DFT results

Calculations on Ga substituting for Sn (3-fold site) in Sn₄As₃ [R-3m, no. 166] (1 out of 16) with DFT-PBE yield an a of 4.120 Å, a unit-cell parameter c of 36.66 Å, a mean distance between the dopant and its 3 nearest neighbours of 2.660 Å and a lattice volume change on a per-atom basis of -1.772 %.
With WC, we obtain for a (110) surface slab of CoFe (around 8 angstroms thick, outermost iron swapped out for platinum) a mean density of states in a window of roughly ±0.2 eV centred on EF of 1.052 states/eV per atom, a spin polarisation in the vicinity of the Fermi level of -66.42 % and a maximum site-projected spin moment of 2.804 Bohr magnetons.
Calculations on CaTaFe₄ [F-43m, no. 216] with rSCAN yield a mean density of states in a window of roughly ±0.4 eV centred on EF of 0.491 states/eV per atom, a spin polarisation in the vicinity of the Fermi level of -13.56 % and a maximum site-projected spin moment of 2.262 Bohr magnetons.
With PBE+D3(BJ), we obtain for Sb2Te3 [Pnma] a cell volume per atom of 32 Å³ per atom. In the lab, Sb2Te3 (R-3m) shows a volume of 31.97 Å³/atom (302 K, diffraction).
Calculations on F substituting for O in antiperovskite Ca3PbO [Pm-3m] (1 in 7) with DFT-PBEsol yield an a of 4.820 Å, a mean distance between the dopant and its 6 nearest neighbours of 2.510 Å and a lattice volume change on a per-atom basis of 1.004 %.
With DFT-PBE, we obtain for Bi substituting for Ge (site 1 of 3) in ordered Ge₀.₃Si₀.₇ [Cm, no. 8] (1 out of 9) an a of 13.14 Å, a lattice parameter b of 3.949 Å, a unit-cell parameter c of 9.686 Å, a mean distance between the dopant and its 4 nearest neighbours of 2.684 Å and a lattice volume change on a per-atom basis of 1.951 %.
Calculations on a sheet of Hf2ZrSe6 [P-31m] (4 layers) with r2SCAN+D3(BJ)-ATM yield an ionization potential of 5.9 eV.
Calculations on ScAlO₃ (scandium aluminate) [R-3c, no. 167] with DFT-PBE yield an electron effective mass m* of 2.15 mₑ.
Calculations on MgCdTi₂O₆ [R3, no. 146] with PBE+U yield a cell volume per atom of 11 Å³ per atom.
Calculations on a (10-10)-oriented surface of LiGaS₂ (lithium thiogallate) [P-3m1, no. 164] (d_slab = 18.3 Å) with PET-OMAD-S (machine-learned potential) yield a surface energy per unit area of 0.5 J/m^2.
With DFT-PBEsol, we obtain for YScGeSiO7 [P1] an average distance d_avg from Y to the 6 nearest atoms of 2.274 Å.
With r2SCAN+rVV10, we obtain for N substituting for S (site 4 of 4) in PtSSe [P3m1, no. 156] (doped with 8.33% nitrogen) a mean density of states in a window of roughly ±0.4 eV centred on EF of 0.132 states/eV per atom.
With PET-MAD-S 1.6 (machine-learned potential), we obtain for a (11-20)-oriented surface of ordered Mg₀.₂Zn₀.₈S [R3m, no. 160] (d_slab = 3.8 Å) a surface energy per unit area of 0.5 J/m^2.
Calculations on wurtzite ZnO [P63mc] with DFT-PBE yield a calculated Eg of 0.8 eV. In the lab, it shows a band gap of 3.44 eV.
Calculations on a (11-20)-oriented surface of Pb₃Si₅ [R3m, no. 160] (d_slab = 6.4 Å) with DFT (LDA) (remark: doubtful: it includes the strain energy of another functional's geometry) yield a surface energy per unit area of 0.7 J/m^2.
Calculations on W substituting for Zr in A15 Zr₃Sn [Pm-3n, no. 223] (1 out of 24) with WC yield a mean density of states in a window of roughly ±0.4 eV centred on EF of 1.247 states/eV per atom.